Within DFT-PBEsol, HfTi2ZrO8 (space group Pmm2, orthorhombic) is found to have a mean atomic volume of 13 Å3/atom.
Zn5S4Se (space group Cm, monoclinic) was studied in DFT-PBEsol, where its mean atomic volume equals 20 Å3/atom.
GeSi2C2Sn (space group Imm2) was studied in DFT (LDA), where its mean atomic volume equals 15 Å3/atom.
InGaAlP3 (space group Imm2, orthorhombic) was studied in DFT-PBEsol, where its mean atomic volume equals 22 Å3/atom.
HfTiSi4 (space group F222) was studied in PET-OMat-S (machine-learned potential), where its mean atomic volume equals 15 Å3/atom.
Within SevenNet-0 (machine-learned potential), B2NSb (space group P3m1, trigonal) (under biaxial strain of +1% in the (0001) plane) (remark: doubtful: it relaxed to a cell whose proportions differ from the given one's by over 8%) is found to have a mean atomic volume of 11 Å3/atom.
Within DFT-PBE, Zr2CN (space group P4mm, tetragonal) is found to have a mean atomic volume of 13 Å3/atom.
Within LAK, rutile stannic oxide is found to have a mean atomic volume of 12 Å3/atom. In the lab, it shows a volume of 11.97 Å³/atom (diffraction).
Within PET-OMat-S (machine-learned potential), YInSi2O7 (space group C2) (-1% uniaxial strain along [001]) is found to have a mean atomic volume of 13 Å3/atom.
Within PET-OMat-S (machine-learned potential), Ta3VO10 (space group Pm, monoclinic) (under biaxial strain of +3.6% in the (001) plane) is found to have a mean atomic volume of 14 Å3/atom.
Within DFT-PBEsol, GaAlSb2 (space group P-4m2) is found to have a mean atomic volume of 29 Å3/atom.
CrMoN2 (space group Pmm2, orthorhombic) (under biaxial strain of -1.5% in the (001) plane) was studied in SevenNet-0 (machine-learned potential), where its mean atomic volume equals 9 Å3/atom.
InGaSc2N4 (space group I-4, tetragonal) (under 10 GPa pressure) was studied in PET-MAD-S 1.6 (machine-learned potential), where its mean atomic volume equals 13 Å3/atom.
Within revTPSS, aluminium is found to have a mean atomic volume of 16 Å3/atom. In the lab, it shows a volume of 16.60 Å³/atom (diffraction).
niobium diarsenide (space group C2/m, monoclinic) was studied in DFT-r2SCAN, where its mean atomic volume equals 18 Å3/atom. In experiments on it, the volume is 18.01 Å³/atom (295 K, diffraction).
NiAg3 (space group P4/mmm, tetragonal) was studied in DFT-PBEsol, where its mean atomic volume equals 15 Å3/atom.